We ran PBE+D3(BJ) on Mo4SSe5Te2 in P3m1 (P3m1 order with 15% unlike pairs) and found that its E_rel (reference: P3m1 ordering, 12% unlike pairs) is 3.640 meV atom⁻¹.

When CaPbNb2O6 in Amm2 is calculated with GGA-PBEsol, the unit cell dimension a is 4.037 angstrom, the unit-cell edge length b is 7.928 angstrom, the unit-cell edge length c is 7.943 angstrom, the crystallographic density D_x is 6.912 g/cm³, the ⟨d_NN⟩ is 2.129 angstrom and the minimum first-shell coordination distance d_min of Ca is 2.545 angstrom.

When galaxite (manganese aluminate) is calculated with mBJ, the calculated energy band gap is 4.02 eV.

When TiW in Cmmm (-1.5% uniaxial strain along [010]) is calculated with GGA-PBEsol, the unit cell dimension a is 3.153 angstrom, the unit-cell edge length b is 4.436 angstrom, the unit-cell edge length c is 4.453 angstrom, the crystallographic density D_x is 12.35 g/cm³, the ⟨d_NN⟩ is 2.721 angstrom and the minimum first-shell coordination distance d_min of Ti is 2.721 angstrom.

When a 2D form of molybdenum ditelluride (MoTe2) (+1.5% biaxial strain in its plane) is calculated with GGA-PBE, the electron work function is 4.55 eV.

We ran r²SCAN on BaSr2Ti3O9 in P-3m1 (+1% biaxial strain in the (0001) plane, other dimensions held) (remark: doubtful) and found that its harmonic mean of the directional hole effective masses is 1.184 m_e.

When FeNiB in Fmmm (-1.5% uniaxial strain along [001]) is calculated with MACE-MPA-0 (machine-learned potential), the cell volume per atom is 8.9 Å3/atom.

We ran GGA-PBEsol on NiZnGa2 in P-3m1 (at 2 GPa) and found that its volume change is -2.112 %.

When GaAlNSb in R3m is calculated with r2SCAN+rVV10 (remark: doubtful), the mean Fermi velocity ⟨v_F⟩ is 9.526 10⁵ m/s.

We ran PET-MAD-S 1.6 (machine-learned potential) on SnGeSi12 in R3m (+1.5% biaxial strain in the (0001) plane, other dimensions held) and found that its energy relative to the unstrained structure is 5.858 meV atom⁻¹ and its average in-plane stress (σ_xx + σ_yy)/2 (tensile > 0) is 2.838 GPa.

When BaGa2Al2 in C2/m is calculated with GGA-PBE, the ΔH_f is -0.40 eV per atom.

We ran r²SCAN on tin disulfide (SnS2) in I-42d and found that its ΔH_f is -0.43 eV per atom. Experiment gives SnS2 (berndtite, P-3m1) a formation enthalpy of -40 kcal/mol, or -0.578 eV/atom.

When WMoO6 in P4/n is calculated with GGA-PBEsol (remark: doubtful), the effective mass of electrons is 0.24 m_e.

We ran GGA-PBE on β-silver orthovanadate and found that its cell volume per atom is 15.8 Å3/atom. In experiments on Ag3VO4 (C2/c), the volume is 14.55 Å³/atom (153 K, diffraction).

We ran GGA-PBEsol on beta-zinc metaphosphate and found that its minimum first-shell coordination distance d_min of P is 1.488 angstrom and its distance from phosphorus to the furthest atom in its first coordination sphere is 1.615 angstrom.

We ran PET-OMat-S (machine-learned potential) on MgSc2C2 in P-6m2 and found that its cell volume per atom is 15.8 Å3/atom.

When Sr2ZrSnO6 in I4/m (+2.25% biaxial strain in the (001) plane, other dimensions held) is calculated with PET-MAD-S 1.6 (machine-learned potential), the energy relative to the unstrained structure is 13.98 meV atom⁻¹ and the average in-plane stress (σ_xx + σ_yy)/2 (tensile > 0) is 6.992 GPa.

When Nb7Fe6C8 in P6/m is calculated with GGA-PBE, the calculated lowest unoccupied minus highest occupied band energy on the Brillouin-zone sampling grid (can exceed the band gap, 0 if smaller than 0.1 eV) is 0.00 eV.

We ran MACE-MPA-0 (machine-learned potential) on PtPdNi2Ge4 in Pm and found that its ΔH_f is -0.36 eV per atom.

We ran MACE-MPA-0 (machine-learned potential) on lithium niobate (LiNbO3) in C2/m (+0.8% uniaxial strain along [100]) and found that its cell volume per atom is 12.7 Å3/atom. Experiment gives unstrained LiNbO3 (R3c) a volume of 10.62 Å³/atom (diffraction).

When antifluorite Mg2Ge in Fm-3m is calculated with HSE, the calculated energy band gap is 0.53 eV. As measured, Mg2Ge (Fm-3m) has a band gap of 0.57 eV (0 K, indirect).

We ran GGA-PBEsol on rutile HfO2 in P42/mnm and found that its crystallographic density D_x is 9.335 g/cm³, its ⟨d_NN⟩ is 2.084 angstrom, its unit cell dimension a is 4.830 angstrom, its unit-cell edge length c is 3.210 angstrom and its average distance from the Hf site to its 6 nearest neighbors is 2.085 angstrom. Experiment gives HfO2 (phase not stated) a density of 10.2 g/cm³.

When Re2CuGa in P4/mmm is calculated with r²SCAN, the crystallographic density D_x is 15.53 g/cm³, the ⟨d_NN⟩ is 2.583 angstrom, the unit cell dimension a is 2.966 angstrom, the unit-cell edge length c is 6.145 angstrom and the average distance from the Cu site to its 14 nearest neighbors is 2.753 angstrom.

We ran GGA-PBEsol on hafnium disilicide (HfSi2) in Immm and found that its cell volume per atom is 15.7 Å3/atom. Experimentally, HfSi2 (Cmcm) has a volume of 16.23 Å³/atom (diffraction).

When B1 yttrium nitride is calculated with DFT-LDA (remark: without LO-TO splitting), the maximum zone-center phonon frequency (no LO-TO splitting) is 193 cm-1.

We ran PBE+U on CsKVF5 in C2/m and found that its maximum spin magnetic moment on a single atom is 1.890 μB.

We ran r²SCAN on ScYN2 in P4/mmm and found that its ΔH_f is -1.99 eV per atom.

When MgCdZn2S4 in P3m1 is calculated with GGA-PBE, the harmonic mean of the directional hole effective masses is 0.530 m_e.

We ran PBE+D3(BJ) on ZrSnS4 in P-3m1 (on the lattice of ZrSnSe4) and found that its bulk modulus is 16 GPa.

We ran SevenNet-0 (machine-learned potential) on LiZn5O3F5 in R3m and found that its C44 is 23.09 GPa.

When rock-salt NbC in Fm-3m is calculated with SevenNet-0 (machine-learned potential), the Voigt–Reuss–Hill shear modulus is 135.8 GPa, the Young's modulus (Voigt–Reuss–Hill average) is 353.2 GPa, the C11 is 591.2 GPa, the C12 is 147.6 GPa, the C44 is 96.62 GPa and the isotropic Poisson ratio (VRH) is 0.301. In experiments on it, the shear modulus is 182 GPa, the Young's modulus is 580 GPa, the C11 is 620 GPa (rock salt, single crystal), the C12 is 200 GPa (rock salt, single crystal), the C44 is 150 GPa (rock salt, single crystal) and the Poisson's ratio is 0.22 (experiment of Brown et al. 1966).

We ran r²SCAN on a sheet of Sc2Se2Te and found that its effective mass of electrons is 0.80 m_e.